Calculated properties

Task: estimate the rev-vdW-DF2 result for 2H-NbTe2 (P63/mmc).
Answer: density of states within about 0.2 eV of the Fermi level 0.973 states/eV per atom

Task: estimate the DFT (PBEsol) result for a (311)-oriented surface of CrIr₃ (Pm-3m) (6.8 Å thin film).
Answer: work function 4.9 eV

Q: What does SevenNet-0 (machine-learned potential) give for STa₆Te₃ (Amm2) (remark: doubtful: it includes the strain energy of another functional's geometry)?
A: The energy of mixing from Ta3Te2 and Ta3S2 in the I4/mmm structure is 2.925 meV/atom.

Task: estimate the rMS-RPBEl result for a N-on-B substitution (NB) in B₂GaTa₅ (Fmmm) (1 of 8 replaced) (remark: doubtful: it includes the strain energy of another functional's geometry).
Answer: substitution energy 1.1 eV

Task: estimate the MACE-MPA-0 (machine-learned potential) result for FeGe₃V₄ (I4/mcm).
Answer: elastic constant C44 65.93 GPa, Poisson's ratio (Hill average) 0.302, longitudinal speed of sound in a polycrystal 6.299 km/s, transverse speed of sound in a polycrystal 3.352 km/s and elastic Debye temperature 469.9 K

Q: What does DFT (r2SCAN) give for a Pb-on-Bi substitution (PbBi) in BiCa₂O₆Sb (R3) (1 of 4 replaced)?
A: The lattice constant a is 5.735 Å, the lattice constant c is 14.94 Å, the mean distance from the doped site to its 6 nearest neighbours is 2.391 Å and the change in volume per atom is -0.166 %.

Q: What does DFT (r2SCAN) give for an In-on-Hg substitution (InHg) in Cd₃HgTe₄ (Amm2) (1 of 4 replaced)?
A: The lattice constant a is 4.688 Å, the lattice constant b is 9.305 Å, the lattice constant c is 13.10 Å, the mean distance from the doped site to its 4 nearest neighbours is 2.906 Å and the change in volume per atom is 1.079 %.

Task: estimate the PBEsol0 result for zinc-blende MgS.
Answer: calculated band gap 5.2 eV

Task: estimate the DFT (r2SCAN) result for an In-on-Al substitution (In_Al) in AlSnV₆ (Pm-3) (1 of 4 replaced).
Answer: lattice constant a 4.885 Å, mean distance from the doped site to its 12 nearest neighbours 2.831 Å and change in volume per atom 1.482 %

Q: What does DFT-LDA give for a (100)-oriented surface of MgO₂Zn (Pmma) (10.6 Å thin film)?
A: The ionization potential is 5.5 eV.

Task: estimate the SG4 result for the (11-20) surface of TiCu2Al4 (R3m) (7.0 Å film).
Answer: work function 3.9 eV

Task: estimate the BEEF-vdW result for a (010)-oriented surface of InSn₅ (Cmmm) (7.2 Å thin film) (remark: doubtful).
Answer: surface energy 0.5 J/m²

Q: What does DFT (PBEsol) give for a (11-20)-oriented surface of BaP₂Pt₂Y (P-3m1) (10.3 Å thin film)?
A: The density of states within about 0.2 eV of the Fermi level is 0.502 states/eV per atom.

Experimentally, O2V (P42/mnm) has a volume of 9.77 Å³/atom (diffraction).
Q: What does DFT (r2SCAN) give for rutile O₂V (P4₂/mnm)?
A: The volume is 10 Å³ per atom.

Task: estimate the DFT-LDA result for a neutral W antisite on the Mo site (WMo) (site 2 of 2) in Mo₃Se₈W (Imm2) (simulation box of 24 atoms).
Answer: calculated widest gap near the Fermi level 0.888 eV and calculated gap between filled and empty levels 0.888 eV

Task: estimate the DFT (r2SCAN) result for the (001) surface of Hf4TiN4 (I4/m) (9.0 Å film).
Answer: work function 2.9 eV

Q: What does DFT (r2SCAN) give for a (100)-oriented surface of Bi₄SbY₅ (Immm) (4.4 Å thin film)?
A: The surface energy is 0.9 J/m².

Q: What does MACE-MPA-0 (machine-learned potential) give for a (11-20)-oriented surface of CuRu₃Ta₂Ti₂ (R3m) (4.4 Å thin film)?
A: The surface energy is 1.9 J/m².

Q: What does optB88-vdW give for Cr₄FeNb₅ (P4/mmm)?
A: The density of states within about 0.2 eV of the Fermi level is 0.790 states/eV per atom, the spin polarisation near the Fermi level is 2.72 % and the largest spin moment on one atom is 0.873 μB.

Task: estimate the hybrid DFT (HSE06) result for a Mo-on-Ta substitution (MoTa) in CHf₂N₃Ta₂ (P-3m1) (1 of 8 replaced).
Answer: substitution energy 1.5 eV

Q: What does DFT (r2SCAN) give for F substituting for O (site 2 of 4) in CuSeO4 (P-1) (1 in 24)?
A: The largest spin moment on one atom is 0.700 μB.

Task: estimate the hybrid DFT (HSE06) result for neutral Li at an interstitial site (Liᵢ) in CdS₆Se₂Zn₇ (P3m1) (simulation box of 48 atoms).
Answer: calculated widest gap near the Fermi level 2.399 eV and calculated gap between filled and empty levels 0.000 eV

Task: estimate the AM05 result for Li3BiO4 (I-43m).
Answer: calculated band gap 1.4 eV

Q: What does r²SCAN-L give for a neutral vacant S site (VS) (next to 2 Ti and 1 W) in MoS₈TiW₂ (Pmm2) (simulation box of 24 atoms) (remark: doubtful: the average over energy may be far from the value at the Fermi level itself, and can even change the other way)?
A: The density of states within about 0.4 eV of the Fermi level is 0.173 states/eV per atom.